compound; space group; system; functional; remark; V/N [Å3/atom]; expt.
PdS2; Pbca, orthorhombic; -; PBE+D3(BJ); -; 18; volume 18.99 Å³/atom (diffraction)
AlSc3B2N6; Amm2, orthorhombic; -; rev-vdW-DF2; -; 11; -
SnTi2SrO6; P4/mmm, tetragonal; under 1.5 GPa; PET-OMat-S (machine-learned potential); -; 12; -
ZrSi2N4; Pm, monoclinic; -1.2% [010] uniaxial strain; GGA-PBE; -; 12; -
WTaS2Se2; P3m1, trigonal; -; LDA; -; 19; -
In2AgRbBr8; P-1, triclinic; under 4 GPa; SevenNet-0 (machine-learned potential); -; 28; -
InCuSiO4; I212121, orthorhombic; under 3 GPa; r²SCAN; -; 11; -
2H-GaSb; -; -; rVV10; -; 30; -
TaRu; P4/mmm; -; GGA-PBE; -; 16; volume 15.37 Å³/atom (diffraction)
Sn5STe4; I4/mmm, tetragonal; -0.75% [001] uniaxial strain; PET-OMAD-S (machine-learned potential); -; 29; -
vacancy-ordered double perovskite PtK2Br6; Fm-3m, cubic; -; GGA-PBE; -; 33; volume 30.80 Å³/atom (diffraction)
Si-III; -; under biaxial strain of +3% in the (001) plane; EDIP (force field); -; 19; unstrained Si (Ia-3): volume 18.26 Å³/atom (diffraction)
AlN; P63/mmc, hexagonal; -; r2SCAN+rVV10; -; 15; AlN (P63mc): volume 10.43 Å³/atom (diffraction)
Cd4Te3Se; P-43m, cubic; under biaxial strain of -1% in the (111) plane; GGA-PBE; -; 34; -
CdSiAs2; R3m, rhombohedral; under biaxial strain of -1.2% in the (0001) plane; GGA-PBEsol; -; 24; -
BiF3; Fm-3m, cubic; -; GGA-PBE; -; 12; volume 12.09 Å³/atom (295 K, diffraction)
MnSb2Se4; C2/m; spins alternating (001) planes; rVV10; -; 27; -
Co2GaAl; P4/mmm; +0.8% biaxial strain in the (100) plane; PET-MAD-S 1.6 (machine-learned potential); -; 11; -
InScYN3; Imm2, orthorhombic; -; r²SCAN; -; 13; -
Ga2Al2PAs3; Pm, monoclinic; -; LDA; -; 22; -
YNaGe2O6; P4/mmm, tetragonal; under 16 GPa; PET-OMat-S (machine-learned potential); -; 10; -
Sn3SiO8; R-3, rhombohedral; under biaxial strain of -1.5% in the (10-10) plane; GGA-PBE; -; 10; -
cubic perovskite FeBaO3; -; -; r²SCAN; -; 12; FeBaO3 (R3m): volume 13.08 Å³/atom (293 K, diffraction)
Ni2Pd3CoFe2; Pmmm, orthorhombic; -; LDA; -; 12; -
Nb2Ta2TiN5; C2/m, monoclinic; under biaxial strain of +1% in the (010) plane; SevenNet-0 (machine-learned potential); -; 11; -
MgSO4; Cmcm; -0.5% biaxial strain in the (001) plane; GGA-PBEsol; -; 11; unstrained MgSO4 (Cmcm): volume 11.03 Å³/atom (300 K, diffraction)
GeSi5; Cm, monoclinic; -; GGA-PBEsol; -; 22; -
CsCl-type CoSi; Pm-3m, cubic; -; GGA-PBE; -; 11; -
L12 FeNi3; -; under biaxial strain of +2.4% in the (110) plane; EAM (force field); -; 11; unstrained FeNi3 (Pm-3m): volume 11.14 Å³/atom (diffraction)
InAgPCl; P-6m2, hexagonal; under 2 GPa; SevenNet-l3i5 (machine-learned potential); doubtful: it relaxed to a cell whose proportions differ from the given one's by over 8%; 26; -
LiHZnP2O7; P-1; -; MACE-MPA-0 (machine-learned potential); -; 11; -
hexagonal diamond Sn; P63/mmc; -; GGA-PBEsol; -; 35; Sn (I41/amd): volume 27.06 Å³/atom (298 K, diffraction)